First-principles data

| Formula | Space group | System | expt. | Method | Remark | Average volume per atom [Å3/atom] |
|---|---|---|---|---|---|---|
| CoSnCl5F | P1 | external pressure of 2 GPa | - | DFT-r2SCAN | - | 20.4 |
| Cs2BiSbN2 | Cm | - | - | DFT (LDA) | doubtful: it relaxed to a cell whose proportions differ from the given one's by over 8% | 32.5 |
| copper germanium telluride (Cu2GeTe3) | Imm2 | - | - | PET-OMat-S (machine-learned potential) | - | 27.5 |
| BaPb3S4 | Cmmm | - | - | PET-MAD-S 1.6 (machine-learned potential) | - | 28.3 |
| ordered W0.5Mo0.5Se2 | Cm | external pressure of 2 GPa | - | vdW-DF-cx | - | 19.4 |
| Si4CGe3 | Amm2 | external pressure of 6 GPa | - | DFT-r2SCAN | - | 17.4 |
| In6As5Sb | Pmm2 | - | - | PET-OMat-S+D3(BJ) (machine-learned potential) | - | 29.6 |
| CuAu-I-type PtMn | - | -1.6% [001] uniaxial strain | unstrained PtMn (P4/mmm): volume = 14.66 Å³/atom (diffraction) | MACE-MPA-0 (machine-learned potential) | - | 15.0 |
| LuTaC2 | R-3m | - | - | DFT-HSE06 | - | 12.5 |
| Li4Sr3SnGeN6 | Cm | - | - | BEEF-vdW | - | 14.1 |
| Cd3HgSeTe3 | R3m | - | - | DFT-r2SCAN | - | 33.7 |
| KCdCl2Br | P4/mmm | - | - | SCAN+rVV10 | - | 29.1 |
| CrB-type scandium monosilicide | Cmcm | external pressure of 5 GPa | - | DFT-HSE06 | - | 17.2 |
| ZrMoW4 | F-43m | - | - | PET-OMAD-S (machine-learned potential) | - | 17.2 |
| Ba2MgCdPt4In2 | C222 | - | - | mBEEF | - | 23.5 |
| Ca2AgCuAs2 | P-6m2 | - | - | MS1 | - | 21.5 |